Within PBEsol, YLu3Zn2In2 (P-4m2) is found to have a mass density of 8.957 g/cm3, an average distance from each atom to its closest neighbor of 3.070 angstrom, a lattice constant a of 5.035 angstrom, a lattice constant c of 7.123 angstrom, a mean interatomic distance between yttrium and its 8 nearest neighbouring atoms of 3.107 angstrom and a mean interatomic distance between lutetium and its 8 nearest neighbouring atoms of 3.076 angstrom.
Within rVV10, ZrTi<sub>2</sub>S<sub>3</sub>Se<sub>3</sub> (No. 156) is found to have a lowest optical-branch frequency at the BZ center (negative for an imaginary mode) of 23.98 cm⁻¹.
Within EAM (force field), Mo<sub>2</sub>PtAg intermetallic (No. 25) is found to have a volume of 16.7 Å³/atom.
the lutetium gallium niobium oxide LuGaNb<sub>2</sub>O<sub>8</sub> (No. 8) was studied in r²SCAN+D3(BJ)-ATM (remark: doubtful), where its orientationally averaged effective hole mass (harmonic average) equals 2.808 m₀.
Within SevenNet-0 (machine-learned potential), SnGe<sub>4</sub>S<sub>2</sub>Te<sub>3</sub> (No. 8) (remark: doubtful: it relaxed to a cell whose proportions differ from the given one's by over 8%) is found to have a lowest optical-branch frequency at the BZ center (negative for an imaginary mode) of 36.21 cm⁻¹.
Mn<sub>3</sub>Co intermetallic (No. 221) was studied in r2SCAN (remark: doubtful), where its lattice constant a equals 3.449 angstrom.
Ti<sub>4</sub>CoNi<sub>7</sub> intermetallic (No. 10) was studied in PET-OMat-S (machine-learned potential) (remark: doubtful: the cell and its end members may not have kept one structure), where its ΔH<sub>mix</sub> relative to TiCo<sub>2</sub> (Fd-3m) and TiNi<sub>2</sub> (Fd-3m) equals -2.396 meV atom⁻¹.
Within TM, the magnesium zinc oxide Mg<sub>2</sub>ZnO<sub>3</sub> (No. 139) (uniaxial [001] strain of -1.6%) is found to have a theoretical bandgap energy of 2.57 eV.
the lead beryllium zinc sulfide PbBeZn<sub>2</sub>S<sub>4</sub> (No. 156) was studied in PBEsol (remark: doubtful), where its average high-frequency dielectric constant equals 7.378 and its orientationally averaged refractive index in the long-wavelength limit equals 2.716.
the scandium zirconium aluminum carbide Sc<sub>2</sub>ZrAlC (No. 123) was studied in r2SCAN, where its basal-plane ρ<sub>e</sub>-ph at 300 K equals 28.08 μΩ·cm, its e-ph resistivity at 300 K (I ∥ c) equals 20.13 μΩ·cm, its λ<sub>e</sub>-ph equals 0.207 and its mean free path l<sub>e</sub> of conduction electrons at 300 K equals 8.858 nm.
In<sub>2</sub>Sb<sub>2</sub>Te<sub>3</sub>SSe<sub>2</sub> (No. 6) was studied in PBEsol+D3(BJ) (remark: doubtful: it includes the strain energy of another functional's geometry), where its formation energy from the elements equals -0.08 eV per atom.
Ti<sub>3</sub>Fe<sub>2</sub>Zn intermetallic (No. 123) was studied in SevenNet-l3i5 (machine-learned potential), where its volume equals 13.7 Å³/atom.
Within PBEsol, the cadmium indium sulfide CdIn<sub>2</sub>S<sub>4</sub> (No. 111) is found to have a theoretical bandgap energy of 1.38 eV. When CdIn2S4 (Fd-3m) is measured, the band gap is 2.21 eV (300 K, indirect, reflectivity).
Within PBEsol, LuSF (P4/nmm) is found to have an ω<sub>max</sub>(Γ) of the simulation cell of 385.2 cm⁻¹.
Within SevenNet-l3i5 (machine-learned potential), MgSb<sub>2</sub>O<sub>6</sub> (No. 12) is found to have a B<sub>0</sub> of 95 GPa.
the silver aluminum sulfide AgAlS<sub>2</sub> (No. 156) was studied in WC, where its volume equals 18.0 Å³/atom. Measurements on it find a volume of 18.14 Å³/atom (diffraction).
In<sub>4</sub>GaP<sub>4</sub>As (No. 119) (at 0.5 GPa) was studied in HSE06, where its volume equals 24.9 Å³/atom.
Within r2SCAN, La2InAl (P4/mmm) is found to have a lowest optical-branch frequency at the BZ center (negative for an imaginary mode) of 78.32 cm⁻¹.
wolframite-type InVO4 (P2/c) (+1.5% biaxial strain in the (001) plane) was studied in MACE-MPA-0 (machine-learned potential), where its strain energy E<sub>s</sub> equals 3.675 meV atom⁻¹ and its average in-plane normal stress (+ tensile, − compressive) equals 3.299 GPa.
GdFe<sub>2</sub> intermetallic (No. 216) was studied in PBEsol, where its volume equals 15.1 Å³/atom.
the lanthanum nickel germanide La<sub>2</sub>Ni<sub>3</sub>Ge (No. 187) (biaxially strained by +1% in the (0001) plane, cell otherwise fixed) was studied in r2SCAN, where its average distance from each atom to its closest neighbor equals 2.642 angstrom, its shortest La–neighbor distance in the first coordination shell equals 3.126 angstrom and its longest center-to-vertex distance in the La coordination polyhedron equals 3.193 angstrom.
TiAs<sub>2</sub>O<sub>6</sub>F<sub>2</sub> (No. 147) was studied in r²SCAN+D3(BJ), where its volume equals 13.9 Å³/atom.
InGa<sub>5</sub>P<sub>3</sub>Sb<sub>3</sub> (No. 156) (biaxially strained by -3% in the (11-20) plane, cell otherwise fixed) was studied in r2SCAN, where its strain energy E<sub>s</sub> equals 23.75 meV atom⁻¹ and its average in-plane normal stress (+ tensile, − compressive) equals -5.248 GPa.
Within PBEsol, Pt<sub>2</sub>Ni<sub>2</sub>CuRu<sub>3</sub> intermetallic (No. 69) ((001)-plane biaxial strain: +2%) is found to have a longest center-to-vertex distance in the Ru coordination polyhedron of 2.653 angstrom and a lattice strain perpendicular to the (001) planes of -2.311 %.
Within evGW@r²SCAN, BiAsO4 (I41/a) is found to have a theoretical smallest direct gap of 5.368 eV.
Sc<sub>2</sub>AgGa<sub>3</sub> intermetallic (No. 25) was studied in BLYP, where its N(E) within ~0.2 eV of E<sub>F</sub> equals 0.614 states/eV per atom.
Within HSE06, KLi2LaP2 (P-3m1) is found to have a theoretical smallest direct gap of 2.023 eV and an orientationally averaged effective hole mass (harmonic average) of 0.413 m₀.
MgZn<sub>4</sub>SSe<sub>4</sub> (No. 119) (uniaxial [001] strain of -1%) was studied in PBEsol (remark: without LO-TO splitting), where its maximum zone-center phonon frequency (no LO-TO splitting) equals 341 cm⁻¹.
the gold manganese zirconium selenide Au<sub>2</sub>MnZrSe<sub>4</sub> (No. 42) was studied in HSE06 (remark: doubtful), where its orientationally averaged effective hole mass (harmonic average) equals 0.848 m₀.
Within LDA, AgBiOTe (No. 67) (at 1.5 GPa) is found to have a theoretical smallest direct gap of 0.557 eV.
CuGeP2 (I-42d) (+1% biaxial strain in the (001) plane) was studied in r2SCAN (remark: without LO-TO splitting), where its maximum zone-center phonon frequency (no LO-TO splitting) equals 360 cm⁻¹.
the scandium aluminum nitride ScAl<sub>3</sub>N<sub>4</sub> (No. 38) (uniaxial [010] strain of -0.8%) was studied in HSE06, where its theoretical bandgap energy equals 4.13 eV.